Relaxed structures from a DFT study of interstitial Pd in Bi2Se3 (R-3m)

They can include metastable forms and reference structures, such as a clean host or a free molecule. Learned potentials proposed many of the starting structures, and made any amorphous part.

A periodic cell (Bi20PdSe30, charge +2), relaxed in HSE06:
51
Lattice="-10.3616 3.5894 0 -4.1447 -4.7858 -9.76 -6.217 -5.9823 9.76" pbc="T T T"
Bi -12.412 -2.43 -7.885
Bi -8.326 -2.327 -7.831
Se -12.393 -0.024 -6.439
Se -14.458 -3.624 -6.291
Se -10.342 -3.566 -6.307
Se -5.998 -3.466 -6.296
Pd -4.141 -2.394 -4.884
Se -16.614 -4.774 -3.495
Se -12.441 -4.754 -3.479
Se -8.321 -4.786 -3.518
Se -10.314 -1.254 -3.455
Se -14.489 -0.943 -3.516
Se -6.248 -1.175 -3.329
Bi -18.689 -5.981 -1.973
Bi -10.392 -5.981 -1.96
Bi -14.529 -5.93 -1.973
Bi -6.316 -5.919 -2.05
Bi -12.336 -2.4 -1.902
Bi -8.305 -2.404 -1.871
Bi -10.317 1.131 -1.936
Bi -4.195 -2.348 -1.684
Se -12.442 -7.212 -0.083
Se -8.203 -7.1 -0.111
Se -10.462 -3.579 -0.06
Se -8.343 -0.002 -0.064
Se -10.361 3.527 -0.063
Se -16.518 -7.178 0.057
Se -6.295 -3.669 0.104
Se -14.399 -3.601 0.053
Se -12.418 0.031 0.076
Se -4.137 0.062 0.056
Bi -10.304 -8.423 1.676
Bi -16.555 -4.775 1.864
Bi -12.525 -4.781 1.895
Bi -8.182 -4.851 2.042
Bi -10.331 -1.25 1.966
Bi -14.469 -1.199 1.953
Bi -6.171 -1.199 1.966
Bi -1.966 -1.248 1.95
Se -14.548 -5.925 3.448
Se -10.371 -6.237 3.508
Se -6.177 -5.982 3.511
Se -12.42 -2.426 3.471
Se -8.245 -2.406 3.487
Se -4.109 -2.359 3.463
Se -8.502 -7.305 6.289
Se -14.518 -3.613 6.299
Se -10.403 -3.557 6.283
Se -6.246 -3.624 6.289
Bi -8.388 -4.736 7.802
Bi -12.449 -4.751 7.877

A periodic cell (Bi20PdSe30, charge +4), relaxed in DD-RSH-CAM:
51
Lattice="-10.3616 3.5894 0 -4.1447 -4.7858 -9.76 -6.217 -5.9823 9.76" pbc="T T T"
Bi -12.486 -2.438 -7.835
Bi -8.366 -2.326 -7.848
Se -14.453 -3.645 -6.259
Se -10.367 -3.539 -6.295
Se -6 -3.425 -6.342
Se -12.611 0.161 -6.316
Pd -4.142 -2.393 -4.883
Se -16.629 -4.757 -3.546
Se -12.438 -4.755 -3.515
Se -8.334 -4.732 -3.509
Se -6.036 -1.36 -3.451
Se -10.305 -1.264 -3.46
Se -14.454 -0.966 -3.482
Bi -6.322 -5.939 -2.059
Bi -18.696 -5.979 -2.015
Bi -10.419 -5.995 -1.993
Bi -14.555 -5.919 -2.01
Bi -12.333 -2.402 -1.966
Bi -8.289 -2.453 -1.878
Bi -10.277 1.125 -1.92
Bi -4.137 -2.389 -1.565
Se -12.487 -7.194 -0.132
Se -8.189 -7.113 -0.123
Se -10.37 -3.566 -0.138
Se -10.368 3.535 -0.073
Se -16.526 -7.25 -0.028
Se -8.333 0.071 0.022
Se -6.31 -3.657 0.115
Se -14.492 -3.615 0.133
Se -12.373 0.015 0.123
Se -4.131 0.054 0.065
Bi -10.36 -8.377 1.559
Bi -16.577 -4.726 1.87
Bi -12.523 -4.778 1.96
Bi -8.177 -4.832 2.05
Bi -10.307 -1.263 2.001
Bi -1.978 -1.259 1.963
Bi -14.438 -1.181 1.986
Bi -6.16 -1.199 2.007
Se -14.556 -5.913 3.448
Se -10.405 -6.213 3.477
Se -6.162 -6.035 3.501
Se -12.423 -2.426 3.51
Se -8.229 -2.422 3.536
Se -4.095 -2.348 3.515
Se -6.262 -3.636 6.241
Se -8.498 -7.347 6.334
Se -14.493 -3.641 6.29
Se -10.407 -3.535 6.25
Bi -12.371 -4.743 7.827
Bi -8.381 -4.728 7.79

A periodic cell (Bi20PdSe30, charge +3, net moment 1 μB), relaxed in DD-RSH-CAM:
51
Lattice="-10.3616 3.5894 0 -4.1447 -4.7858 -9.76 -6.217 -5.9823 9.76" pbc="T T T"
Bi -12.466 -2.427 -7.847
Bi -8.352 -2.329 -7.843
Se -12.519 0.09 -6.371
Se -14.462 -3.635 -6.266
Se -10.36 -3.55 -6.298
Se -6.031 -3.46 -6.338
Pd -4.14 -2.394 -4.885
Se -16.628 -4.763 -3.529
Se -12.443 -4.752 -3.503
Se -8.33 -4.761 -3.519
Se -14.471 -0.962 -3.497
Se -10.309 -1.258 -3.449
Se -6.121 -1.285 -3.4
Bi -6.32 -5.932 -2.053
Bi -18.691 -5.984 -1.995
Bi -10.412 -5.986 -1.982
Bi -14.547 -5.922 -1.993
Bi -12.342 -2.4 -1.932
Bi -8.286 -2.441 -1.876
Bi -10.289 1.136 -1.924
Bi -4.153 -2.372 -1.609
Se -12.47 -7.186 -0.105
Se -8.201 -7.108 -0.117
Se -10.409 -3.57 -0.097
Se -10.362 3.536 -0.069
Se -16.539 -7.208 0.006
Se -8.322 0.027 -0.013
Se -6.298 -3.662 0.11
Se -14.452 -3.608 0.087
Se -12.39 0.006 0.098
Se -4.136 0.053 0.063
Bi -10.348 -8.402 1.602
Bi -12.525 -4.782 1.924
Bi -16.566 -4.74 1.869
Bi -8.175 -4.835 2.048
Bi -10.311 -1.256 1.987
Bi -14.452 -1.196 1.973
Bi -6.172 -1.199 1.987
Bi -1.976 -1.245 1.957
Se -10.389 -6.219 3.486
Se -6.169 -6.01 3.514
Se -14.552 -5.922 3.45
Se -12.417 -2.427 3.493
Se -8.233 -2.417 3.524
Se -4.097 -2.355 3.49
Se -8.47 -7.309 6.332
Se -14.5 -3.63 6.286
Se -6.255 -3.629 6.26
Se -10.398 -3.546 6.26
Bi -12.399 -4.754 7.838
Bi -8.374 -4.737 7.797

A periodic cell (Bi20PdSe30, charge +2, net moment 2 μB), relaxed in DD-RSH-CAM:
51
Lattice="-10.3616 3.5894 0 -4.1447 -4.7858 -9.76 -6.217 -5.9823 9.76" pbc="T T T"
Bi -12.461 -2.447 -7.84
Bi -8.332 -2.357 -7.834
Se -14.472 -3.637 -6.269
Se -10.36 -3.574 -6.293
Se -6.098 -3.522 -6.346
Se -12.542 0.068 -6.343
Pd -4.141 -2.413 -4.876
Se -16.615 -4.788 -3.499
Se -12.44 -4.784 -3.478
Se -8.311 -4.792 -3.479
Se -10.331 -1.271 -3.45
Se -6.101 -1.305 -3.408
Se -14.473 -1.103 -3.429
Bi -18.678 -6.004 -1.971
Bi -14.543 -5.958 -1.971
Bi -10.396 -6.002 -1.956
Bi -6.271 -5.972 -1.981
Bi -8.287 -2.461 -1.884
Bi -12.37 -2.415 -1.921
Bi -10.312 1.121 -1.918
Bi -4.13 -2.411 -1.639
Se -12.476 -7.192 -0.078
Se -8.236 -7.16 -0.069
Se -10.354 -3.604 -0.051
Se -16.555 -7.228 -0.004
Se -8.305 0.01 0.012
Se -10.367 3.527 -0.047
Se -14.508 -3.615 0.059
Se -6.262 -3.649 0.077
Se -12.384 -0.027 0.085
Se -4.132 0.022 0.055
Bi -10.368 -8.399 1.647
Bi -16.573 -4.76 1.893
Bi -12.491 -4.804 1.929
Bi -8.227 -4.837 1.989
Bi -10.319 -1.262 1.979
Bi -2.009 -1.257 1.955
Bi -14.463 -1.216 1.964
Bi -6.181 -1.216 1.979
Se -10.388 -6.117 3.437
Se -6.186 -6.016 3.486
Se -14.53 -5.947 3.46
Se -12.421 -2.436 3.487
Se -8.246 -2.43 3.506
Se -4.112 -2.385 3.491
Se -14.5 -3.647 6.302
Se -10.386 -3.583 6.276
Se -6.243 -3.638 6.278
Se -8.401 -7.286 6.354
Bi -12.398 -4.771 7.849
Bi -8.346 -4.767 7.813

A periodic cell (Bi20PdSe30, charge +1, net moment 1 μB), relaxed in DD-RSH-CAM:
51
Lattice="-10.3616 3.5894 0 -4.1447 -4.7858 -9.76 -6.217 -5.9823 9.76" pbc="T T T"
Bi -12.424 -2.425 -7.868
Bi -8.305 -2.358 -7.833
Se -12.44 0.005 -6.395
Se -14.481 -3.601 -6.29
Se -10.35 -3.573 -6.304
Se -6.13 -3.532 -6.334
Pd -4.141 -2.393 -4.883
Se -16.603 -4.779 -3.488
Se -12.439 -4.77 -3.473
Se -8.301 -4.795 -3.488
Se -10.343 -1.229 -3.462
Se -14.489 -1.092 -3.466
Se -6.204 -1.203 -3.373
Bi -18.672 -5.978 -1.956
Bi -14.526 -5.949 -1.962
Bi -6.259 -5.948 -1.983
Bi -10.378 -5.97 -1.946
Bi -12.39 -2.385 -1.915
Bi -8.301 -2.407 -1.895
Bi -10.338 1.163 -1.934
Bi -4.157 -2.368 -1.729
Se -12.453 -7.178 -0.052
Se -8.245 -7.142 -0.059
Se -16.565 -7.178 0.018
Se -14.47 -3.595 0.017
Se -10.391 -3.585 -0.024
Se -12.407 -0.002 0.043
Se -8.295 -0.002 -0.025
Se -4.138 0.033 0.035
Se -10.361 3.556 -0.041
Se -6.254 -3.627 0.052
Bi -10.342 -8.402 1.723
Bi -16.559 -4.775 1.887
Bi -12.471 -4.796 1.907
Bi -14.481 -1.209 1.938
Bi -6.189 -1.203 1.948
Bi -2.017 -1.229 1.939
Bi -8.24 -4.821 1.975
Bi -10.336 -1.232 1.954
Se -10.371 -6.088 3.458
Se -6.196 -5.974 3.48
Se -14.518 -5.948 3.457
Se -12.423 -2.411 3.466
Se -8.258 -2.401 3.48
Se -4.118 -2.378 3.463
Se -8.369 -7.239 6.327
Se -14.51 -3.607 6.295
Se -10.377 -3.579 6.283
Se -6.237 -3.606 6.289
Bi -8.337 -4.756 7.814
Bi -12.437 -4.754 7.86

A periodic cell (Bi20PdSe30), relaxed in DD-RSH-CAM:
51
Lattice="-10.3616 3.5894 0 -4.1447 -4.7858 -9.76 -6.217 -5.9823 9.76" pbc="T T T"
Bi -12.418 -2.469 -7.929
Bi -8.282 -2.395 -7.838
Se -14.476 -3.598 -6.333
Se -10.355 -3.6 -6.333
Se -6.214 -3.581 -6.294
Se -12.427 -0.151 -6.253
Se -16.591 -4.801 -3.475
Se -12.442 -4.79 -3.465
Se -8.308 -4.804 -3.487
Se -14.521 -1.198 -3.46
Se -10.361 -1.212 -3.464
Se -6.219 -1.217 -3.453
Bi -18.653 -5.968 -1.914
Bi -14.512 -5.978 -1.943
Bi -10.362 -5.987 -1.919
Bi -6.25 -5.989 -1.947
Bi -12.439 -2.395 -1.937
Bi -8.302 -2.414 -1.945
Bi -4.193 -2.418 -1.883
Bi -10.321 1.19 -1.909
Se -10.35 -10.753 0.001
Se -16.57 -7.167 -0.005
Se -12.426 -7.182 -0.009
Se -8.298 -7.18 -0.032
Se -14.54 -3.583 -0.016
Se -10.352 -3.596 -0.019
Se -6.235 -3.609 -0.012
Se -12.41 0.003 0.004
Se -8.272 -0.024 -0.018
Se -4.138 -0.001 0.012
Bi -12.5 -4.748 1.815
Bi -14.457 -1.158 1.828
Bi -10.343 -1.232 1.928
Bi -6.182 -1.226 1.93
Bi -2.037 -1.183 1.918
Bi -10.333 -8.361 1.996
Bi -16.615 -4.777 2
Bi -8.296 -4.822 2.02
Se -14.489 -5.958 3.436
Se -12.44 -2.376 3.405
Se -4.108 -2.384 3.44
Se -10.523 -5.877 3.522
Se -6.062 -5.899 3.533
Se -8.267 -2.383 3.481
Pd -8.315 -7.14 3.74
Se -14.499 -3.613 6.304
Se -10.358 -3.595 6.304
Se -6.226 -3.604 6.302
Se -8.291 -7.189 6.378
Bi -12.425 -4.78 7.843
Bi -8.286 -4.755 7.874

A periodic cell (Bi20PdSe30, charge +2), relaxed in DD-RSH-CAM with forces of up to 0.10 eV/Å left:
51
Lattice="-10.3616 3.5894 0 -4.1447 -4.7858 -9.76 -6.217 -5.9823 9.76" pbc="T T T"
Bi -12.419 -2.432 -7.875
Bi -8.322 -2.332 -7.828
Se -12.412 -0.013 -6.435
Se -14.463 -3.618 -6.278
Se -10.343 -3.568 -6.298
Se -6.025 -3.477 -6.307
Pd -4.141 -2.393 -4.883
Se -16.614 -4.769 -3.512
Se -8.326 -4.783 -3.53
Se -12.44 -4.75 -3.484
Se -10.317 -1.253 -3.46
Se -14.49 -0.963 -3.518
Se -6.232 -1.184 -3.333
Bi -6.312 -5.917 -2.054
Bi -18.685 -5.975 -1.978
Bi -10.392 -5.983 -1.968
Bi -14.532 -5.932 -1.982
Bi -12.351 -2.388 -1.905
Bi -8.3 -2.409 -1.877
Bi -10.322 1.135 -1.939
Bi -4.189 -2.353 -1.671
Se -12.447 -7.199 -0.082
Se -8.208 -7.104 -0.107
Se -10.45 -3.578 -0.058
Se -8.326 -0.004 -0.052
Se -10.359 3.533 -0.063
Se -16.534 -7.176 0.045
Se -6.29 -3.665 0.1
Se -14.411 -3.601 0.051
Se -12.413 0.019 0.073
Se -4.14 0.055 0.057
Bi -10.309 -8.416 1.664
Bi -16.559 -4.772 1.869
Bi -12.51 -4.792 1.898
Bi -8.185 -4.852 2.045
Bi -14.467 -1.197 1.96
Bi -10.33 -1.248 1.975
Bi -6.174 -1.205 1.97
Bi -1.975 -1.245 1.955
Se -10.369 -6.217 3.51
Se -6.172 -5.986 3.522
Se -14.544 -5.927 3.454
Se -12.421 -2.43 3.478
Se -8.245 -2.41 3.503
Se -4.107 -2.359 3.479
Se -8.474 -7.293 6.3
Se -14.517 -3.612 6.291
Se -10.397 -3.562 6.269
Se -6.249 -3.624 6.275
Bi -8.38 -4.74 7.797
Bi -12.441 -4.748 7.867

A periodic cell (Bi20PdSe30, charge +1, net moment 1 μB), relaxed in HSE06:
51
Lattice="-10.3616 3.5894 0 -4.1447 -4.7858 -9.76 -6.217 -5.9823 9.76" pbc="T T T"
Bi -12.407 -2.407 -7.826
Bi -8.287 -2.395 -7.81
Se -14.504 -3.598 -6.303
Se -10.347 -3.606 -6.294
Se -6.196 -3.58 -6.302
Se -12.437 0.008 -6.292
Se -16.569 -4.811 -3.464
Se -12.435 -4.797 -3.473
Se -8.314 -4.8 -3.464
Se -14.524 -1.185 -3.472
Se -10.369 -1.192 -3.463
Se -6.238 -1.204 -3.466
Bi -6.225 -5.985 -1.956
Bi -18.612 -5.997 -1.901
Bi -14.471 -5.955 -1.947
Bi -10.367 -5.963 -1.911
Bi -12.463 -2.384 -1.938
Bi -8.314 -2.394 -1.946
Bi -4.196 -2.378 -1.949
Bi -10.313 1.199 -1.944
Se -16.566 -7.17 0.029
Se -12.431 -7.164 0.027
Se -8.298 -7.198 -0.033
Se -14.524 -3.602 -0.034
Se -10.402 -3.561 -0.023
Se -6.191 -3.562 -0.046
Se -12.448 -0.027 0.025
Se -8.28 0.021 -0.03
Se -4.176 -0.029 0.041
Se -10.328 3.557 0.016
Bi -8.329 -4.802 1.756
Bi -10.361 -8.4 1.904
Bi -16.618 -4.816 1.94
Bi -12.479 -4.774 1.895
Bi -14.508 -1.175 1.897
Bi -10.415 -1.203 1.937
Bi -6.17 -1.217 1.942
Bi -2.052 -1.199 1.941
Se -10.374 -5.973 3.383
Se -6.303 -5.915 3.44
Se -12.461 -2.355 3.449
Se -14.522 -5.96 3.458
Se -8.309 -2.492 3.468
Se -4.128 -2.391 3.461
Pd -8.291 -4.789 4.878
Se -8.274 -7.085 6.286
Se -10.28 -3.661 6.314
Se -14.483 -3.631 6.306
Se -6.21 -3.604 6.371
Bi -12.436 -4.812 7.858
Bi -8.255 -4.775 7.999

A periodic cell (Bi20PdSe30, charge +1, net moment 1 μB), relaxed in DD-RSH-CAM:
51
Lattice="-10.3616 3.5894 0 -4.1447 -4.7858 -9.76 -6.217 -5.9823 9.76" pbc="T T T"
Bi -12.406 -2.409 -7.815
Bi -8.286 -2.395 -7.8
Se -14.502 -3.597 -6.283
Se -10.346 -3.607 -6.275
Se -6.195 -3.578 -6.283
Se -12.435 0.01 -6.276
Se -16.571 -4.814 -3.481
Se -12.437 -4.799 -3.489
Se -8.316 -4.802 -3.483
Se -14.525 -1.184 -3.491
Se -10.37 -1.193 -3.482
Se -6.236 -1.204 -3.484
Bi -6.226 -5.985 -1.966
Bi -8.313 -2.393 -1.957
Bi -4.195 -2.377 -1.954
Bi -18.609 -6.004 -1.906
Bi -14.475 -5.954 -1.947
Bi -10.369 -5.959 -1.916
Bi -12.465 -2.382 -1.949
Bi -10.314 1.196 -1.945
Se -16.564 -7.178 0.028
Se -12.431 -7.161 0.029
Se -8.297 -7.201 -0.035
Se -14.526 -3.595 -0.033
Se -10.402 -3.558 -0.025
Se -6.194 -3.563 -0.047
Se -12.445 -0.02 0.019
Se -8.283 0.014 -0.025
Se -4.172 -0.028 0.042
Se -10.328 3.554 0.018
Bi -8.326 -4.802 1.742
Bi -10.359 -8.404 1.909
Bi -16.615 -4.817 1.94
Bi -12.481 -4.768 1.9
Bi -14.504 -1.174 1.898
Bi -10.414 -1.201 1.939
Bi -6.171 -1.218 1.947
Bi -2.053 -1.2 1.952
Se -10.377 -5.973 3.386
Se -6.29 -5.921 3.433
Se -14.52 -5.957 3.475
Se -8.307 -2.482 3.467
Se -12.461 -2.354 3.465
Se -4.13 -2.39 3.479
Pd -8.291 -4.789 4.878
Se -8.277 -7.096 6.288
Se -10.293 -3.655 6.321
Se -14.484 -3.632 6.29
Se -6.207 -3.604 6.368
Bi -12.44 -4.813 7.857
Bi -8.257 -4.776 8.013
